[revTPSS] tetragonal W2IrRu in P4/mmm, tetragonal: mean density of states in a window of roughly ±0.2 eV centred on E_F = 0.746 states/eV per atom, mean Fermi speed = 5.666 10⁵ m/s
[optB88-vdW] FeSi-type PtAl: mean density of states in a window of roughly ±0.2 eV centred on E_F = 0.221 states/eV per atom
[DFT (r2SCAN)] fluorite-type PtSn2 in Fm-3m, cubic: mean density of states in a window of roughly ±0.2 eV centred on E_F = 0.317 states/eV per atom, mean Fermi speed = 9.340 10⁵ m/s
[DD-RSH-CAM] zinc-blende boron phosphide in F-43m, cubic, -3.6% biaxial strain in the (111) plane, other dimensions held: calculated VBM–CBM gap = 1.61 eV; vs measured: unstrained BP (F-43m): band gap = 2.1 eV (indirect)
[HSE06+D3(BJ)] triclinic SbAs3O4F4 in P1, triclinic (remark: without LO-TO splitting): maximum zone-center phonon frequency (no LO-TO splitting) = 819 cm^-1
[rigid-ion Morse (force field)] ScAlO3 in P21/m, +1.5% biaxial strain in the (100) plane: volume per atom = 11.8 Å^3/atom; vs measured: unstrained ScAlO3 (Pnma): volume = 9.30 Å³/atom (diffraction)
[r²SCAN+rVV10] triclinic AsPO2F6 in P-1, triclinic: formation energy = -2.40 eV atom⁻¹
[DFT (PBEsol)] Nb4CN2 in I-4m2: lowest q = 0 optical phonon frequency ν_opt (minus sign if imaginary) = 149.9 cm^-1, phonon resistivity ρ_ph perpendicular to c at T = 300 K = 35.82 uOhm cm, ρ_c (phonon-limited, 300 K) = 41.09 uOhm cm, electron-phonon mass enhancement parameter λ = 0.714, electron mean free path λ (300 K) = 3.181 nm
[PBEsol+SOC] trigonal CaCoPtO6 in P312, trigonal, on the lattice of CaIrPtO6: net spin moment = 0.28 μ_B/atom
[DFT (PBEsol)] Nb2VMn3 in P4/mmm: bulk modulus K = 245 GPa
[DFT (PBEsol)] cubic K2HfTeO6 in Fm-3m, cubic, +2.4% uniaxial strain along [001], other dimensions held: calculated minimum direct energy gap = 2.212 eV
[hybrid DFT (HSE06)] monoclinic ordered Ba0.25Sr0.25Ca0.5AuZn in C2/m, monoclinic: volume per atom = 24.7 Å^3/atom
[DFT (PBEsol)] hexagonal FrCdCl3 in P63/mmc, hexagonal: elastic stiffness coefficient c33 = 37.79 GPa, elastic stiffness coefficient c44 = 0.81 GPa, Poisson's ratio (Hill) = 0.368
[DFT (PBEsol)] orthorhombic Ag2GeSeTe2 in Cmc21, orthorhombic: shear modulus (VRH average) = 13.62 GPa, modulus of elasticity (Hill average) = 37.44 GPa, Poisson's ratio (Hill) = 0.375, longitudinal wave velocity of the polycrystalline aggregate = 3.346 km s⁻¹, speed of sound (shear waves, polycrystal) = 1.498 km s⁻¹, θ_D^el = 164.9 K
[DFT (PBEsol)] hexagonal Co6ZnGaSn4 in P6/mmm, hexagonal: bulk modulus K = 142 GPa
[DFT (r2SCAN)] Ta2WTi in Fm-3m, on the lattice of Ta2WCu: nearest-neighbor distance averaged over all atoms = 2.755 Å, ⟨d_NN⟩ (Ti site, 8-fold coordination) = 2.755 Å